First-principles data

Within DFT-PBEsol, Cs2MgClI3 (space group Immm) is found to have a volume per atom of 40.1 Å^3/atom. TaNa$_{3}$F$_{8}$ (space group No. 15) (+2% isotropic strain within the (100) plane) was studied in DFT-r2SCAN, where its cell length a equals 11.46 Å, its length of lattice vector b equals 5.421 Å, its c lattice constant equals 11.28 Å, its ρ$_{calc}$ equals 4.489 g/cm^3, its mean nearest-neighbor separation equals 2.078 Å and its minimum first-shell distance around F equals 1.999 Å. Measurements on TaNa3F8 (C2/c) find a = 11.52, b = 5.38, c = 11.21 Å (X-ray diffraction, on the paper's own axes). Within BEEF-vdW, Pt$_{2}$Ni$_{3}$Co$_{3}$ (space group No. 160) is found to have a magnetic moment per atom of 1.02 μB per atom. Ni$_{3}$Co$_{3}$Ru$_{2}$Ta$_{2}$Ti$_{2}$ (space group No. 1) was studied in MACE-MPA-0 (machine-learned potential), where its incompressibility equals 213 GPa.